DFT results

ordered Sn0.25Si0.25Ge0.5 [No. 8] by PBEsol => S-wave velocity of the polycrystalline material 2.525 km/s, elastic Debye temperature θD 282.4 K
omega-phase Ti(11-20) slab, 4.5 Å film by PET-OMat-S (machine-learned potential) => surface energy per unit area 1.65 J m⁻²; vs lab value: Ti (phase not stated): mean surface energy = 1.69 J/m² (at melting point)
Pt2SSeTe2 [P3m1], (11-20) surface, 7.8 Å film by PBEsol => density of electronic states g(E) within roughly 0.2 eV on either side of the Fermi level 0.597 states/eV per atom
AgGaMg2S4 [No. 31], Au_Ag, 1 in 4 by PBEsol => lattice constant a 7.987 angstrom, b-axis lattice constant 6.737 angstrom, unit cell dimension c 6.459 angstrom, doped-site bond distance d_avg, averaged over the 4 nearest neighbours 2.508 angstrom, relative variation of the volume per atom -0.222 %
Mo4Se3Te5 [Pm] by rVV10 => density of electronic states g(E) within roughly 0.4 eV on either side of the Fermi level 0.368 states/eV per atom
fergusonite LaNbO4 [C2/c], (010) surface, 17.1 Å film by PBE => ionisation energy 6.66 eV
Mo3S4Te4V [No. 6] by r²SCAN+rVV10+SOC => density of electronic states g(E) within roughly 0.4 eV on either side of the Fermi level 0.355 states/eV per atom
ordered NiGe0.5Si0.5(001) slab [No. 11], 5.8 Å film by LDA (remark: doubtful: it includes the strain energy of another functional's geometry) => surface energy per unit area 1.64 J m⁻²
BiSb3Se4Te2, v_Se^{×} (site 1 of 4) in a sheet, 20-atom cell by rev-vdW-DF2 => ionisation energy 5.03 eV
AgBiS2(11-20) slab [No. 166], 8.1 Å film by PBE => calculated VBM–CBM gap 1.03 eV; vs lab value: bulk AgBiS2 (phase not stated): optical gap = 0.9 eV (reflectivity)
HfZr2S6 [P-3m1], (10-10) surface, 8.1 Å film by HSE06 => ionisation energy 7.11 eV
chalcopyrite-type Sb2SnZn by r2SCAN => lattice constant a 6.313 angstrom, unit cell dimension c 12.67 angstrom; vs lab value: a = 6.273, c = 12.546 Å (chalcopyrite, 298 K)
K3O8Ta [No. 121], Ti_Ta, 1 in 4 by PBEsol => total spin moment per cell 1 μB, maximum local spin moment 0.103 μB
MnSe5Zn4 [No. 160], Br_Se (site 1 of 5), 20% Br by PBE (remark: doubtful: the moment doesn't fit the electron count, so bands are partly filled on this k-mesh) => calculated largest Eg near the Fermi energy 0.646 eV, calculated energy of the lowest unoccupied state relative to the highest occupied state 0.000 eV
NbP [I41md], (110) surface, 5.9 Å film by r²SCAN+rVV10 => vacuum work function 3.84 eV
CoFeNi [No. 12] by MEAM (force field) => G_VRH 77.33 GPa, E_VRH 205.5 GPa, Poisson's ratio (Voigt–Reuss–Hill average) 0.329, longitudinal sound velocity vl (polycrystalline) 5.975 km/s, S-wave velocity of the polycrystalline material 3.019 km/s, elastic Debye temperature θD 448.8 K; vs lab value: CoFeNi (alloy, Fm-3m): shear modulus = 65 GPa (isotropic average from single-crystal sound velocities), Young's modulus = 174 GPa (isotropic average from single-crystal sound velocities); CoFeNi (Fm-3m): Poisson's ratio = 0.35 (polycrystal)
C54 Ge2Ti(100) slab, 6.3 Å film by WC (remark: doubtful: it includes the strain energy of another functional's geometry) => surface energy per unit area 1.78 J m⁻²
Al [Fm-3m], (110) surface, 9.9 Å film by PBEsol => density of electronic states g(E) within roughly 0.2 eV on either side of the Fermi level 0.514 states/eV per atom
ordered Ge1.5Si1.5N4 [No. 6], v_Ge^{×} (site 1 of 3), 28-atom cell by B3LYP => calculated largest Eg near the Fermi energy 2.656 eV, calculated energy of the lowest unoccupied state relative to the highest occupied state 0.000 eV, total spin moment per cell 4 μB, maximum local spin moment 0.734 μB
ordered Ba0.5Sr0.5TiO3 [No. 160], v_Sr^{×}, 40-atom cell, from the pure elements by PBE (remark: doubtful: it includes the strain energy of another functional's geometry) => formation enthalpy 8.22 eV
Hf3ZrO8 [Pmm2] by HSE06 => calculated largest Eg near the Fermi energy 6.112 eV, calculated energy of the lowest unoccupied state relative to the highest occupied state 6.112 eV
BiCaFS2 [No. 129], isolated sheet, 1 layer by PBEsol+D3(BJ) => harmonic mean of the directional hole effective masses 0.083 mₑ
CsKMg2F6 [Fm-3m] by PBEsol => average high-frequency dielectric constant 2.300, long-wavelength index of refraction (isotropic average) 1.517, Δn (ne − no) 0.000
MoS10Ta4 [No. 8] by PBE+D3(BJ) => density of electronic states g(E) within roughly 0.4 eV on either side of the Fermi level 0.474 states/eV per atom
layered LiMoO2 [R-3m], (11-20) surface, 8.3 Å film by PBEsol => vacuum work function 3.30 eV
BiInSe3 [No. 160], isolated sheet, 1 layer by PBE0@PBE => calculated VBM–CBM gap 2.44 eV; vs lab value: BiInSe3 (alloy, R-3m): band gap = 0.85 eV (film, optical)
SnHgSeTe [R3m], sheet, 1 layer by PET-MAD-S 1.6 (machine-learned potential) (remark: doubtful: it includes the strain energy of another functional's geometry) => formation energy per atom -0.13 eV/atom
hexagonal-diamond Ge(11-20) slab [No. 194], 10.0 Å film, hydrogen-capped by r2SCAN => E_vac − E_CBM 3.24 eV
IrO4Sn [No. 109] by PBEsol (remark: doubtful) => density of electronic states g(E) within roughly 0.4 eV on either side of the Fermi level 0.408 states/eV per atom
Mg2Zn2SiGeS8 [C2/m], In substituting for Zn, 1 in 4 by PBEsol => substitution energy -0.23 eV
Li6S8SiW [No. 111], v_Li^{×} (site 2 of 3), 32-atom cell by PBE (remark: doubtful: the average over energy may be far from the value at the Fermi level itself, and can even change the other way) => density of electronic states g(E) within roughly 0.4 eV on either side of the Fermi level 0.433 states/eV per atom
ordered Al0.25Ga0.75P0.75As0.25 [No. 8] by HSE06@PBE => calculated VBM–CBM gap 2.12 eV